Crystal; Space group; System; Theory; Remark; Formation energy [eV/atom]; lab value
Ca4SbBiO; I4mm; -; MACE-MPA-0 (machine-learned potential); -; -1.6; -
SrBaZr2O6; Pmm2; -; r²SCAN; doubtful: it includes the strain energy of another functional's geometry; -3.6; -
SnSrSb; R3; -; PBEsol; -; -0.5; -
GaIn5P2Sb4; Cm; -; PET-MAD-S 1.6+D3(BJ) (machine-learned potential); -; -0.2; -
GaCoSr2O5; Fmmm; -; PBE+U; -; -2.4; -
WTa2C3; C2/m; -; LDA; doubtful: it includes the strain energy of another functional's geometry; -0.4; -
zinc-blende Si0.5Ge0.5; -; -; r²SCAN; doubtful: it includes the strain energy of another functional's geometry; 0.0; -
Cs4SnTeS3; Cc; -; PW91; doubtful: it includes the strain energy of another functional's geometry; -1.0; -
ordered NiSi0.25Ge0.75; Pm; -; PBEsol; -; -0.4; -
TiNi; P4/nmm; -; MACE-MPA-0 (machine-learned potential); -; -0.3; TiNi (Pm-3m): formation enthalpy = -62.19 kJ/mol, or -0.3223 eV/atom (solution calorimetry in liquid Al)
ordered SnS1.25Se0.75; Cm; -; TPSS; doubtful: it includes the strain energy of another functional's geometry; -0.4; -
SnSi3Ge4; Cm; Cm order with 46% unlike pairs; r²SCAN; -; 0.1; -